DFT results

compound & symmetry & case & measured & method & remark & formation energy per atom [eV/atom] \\
\hline
beta-quartz GeO2 & P6222 & - & GeO2 (amorphous): formation enthalpy -128.3 kcal/mol (298 K, glass) & rSCAN & doubtful: it includes the strain energy of another functional's geometry & -1.7 \\
Pb4SnS4Se & I4mm & - & - & PBE & - & -0.5 \\
GaAlO3 & R3 & - & - & SevenNet-0 (machine-learned potential) & - & -2.4 \\
ZrPI & P3m1 & nanosheet, 1 layer & - & LDA & - & -0.9 \\
chalcopyrite copper aluminum sulfide & - & - & - & rSCAN & doubtful: it includes the strain energy of another functional's geometry & -1.0 \\
Sc2GaAlN4 & I-4 & - & - & PBE & doubtful: it includes the strain energy of another functional's geometry & -1.2 \\
Cd3Mg2ZnS4Se2 & P3m1 & - & - & LDA & - & -0.9 \\
CsCl-type ScRu & - & - & formation enthalpy -89 kJ/mol (powder, direct synthesis calorimetry) & PBE & - & -0.5 \\
Hg2Zn3S5 & R3m & - & - & LDA & doubtful: it includes the strain energy of another functional's geometry & -0.6 \\
GST124 & R3m & nanosheet, 1 layer & - & optB88-vdW & - & -0.1 \\
InGaAl2Sb4 & P-4m2 & - & - & PBE & - & -0.1 \\
TaWO4 & Cmmm & - & - & PW91 & doubtful: it includes the strain energy of another functional's geometry & -2.3 \\
Sn2GeSi & R3m & - & - & r2SCAN & doubtful: it includes the strain energy of another functional's geometry & 0.1 \\
Hf2N2O & Cm & - & - & PBEsol & - & -2.3 \\
Hf2ZrTiTe8 & P2/m & - & - & r2SCAN+rVV10 & doubtful: it includes the strain energy of another functional's geometry & -0.9 \\
Mg4Si3GeN8 & P1 & - & - & SevenNet-l3i5+D3(BJ) (machine-learned potential) & - & -1.2 \\
CaTiN2 & I-42d & - & - & TPSS & doubtful: it includes the strain energy of another functional's geometry & -1.4 \\
In2SeS & C2/m & - & - & LDA & doubtful: it includes the strain energy of another functional's geometry & -0.5 \\
Ni2Pt4GeSi5 & Pm & - & - & PBE & - & -0.5 \\
Zr3CN2 & Immm & - & - & PET-OMat-S (machine-learned potential) & - & -1.6 \\
In5P2As3 & R3m & - & - & PBEsol & - & -0.2 \\
Cs2MgZnF6 & Fm-3m & - & - & PET-MAD-S 1.6 (machine-learned potential) & - & -3.1 \\
Na2Pb7 & P-3m1 & - & - & PET-OMAD-S (machine-learned potential) & doubtful: it relaxed to a cell whose proportions differ from the given one's by over 8% & 0.0 \\
tetragonal WO3 & P4/ncc & - & WO3 (phase not stated): formation enthalpy -836.8 kJ/mol (298 K, nonstoichiometric compound) & PBE & - & -2.2 \\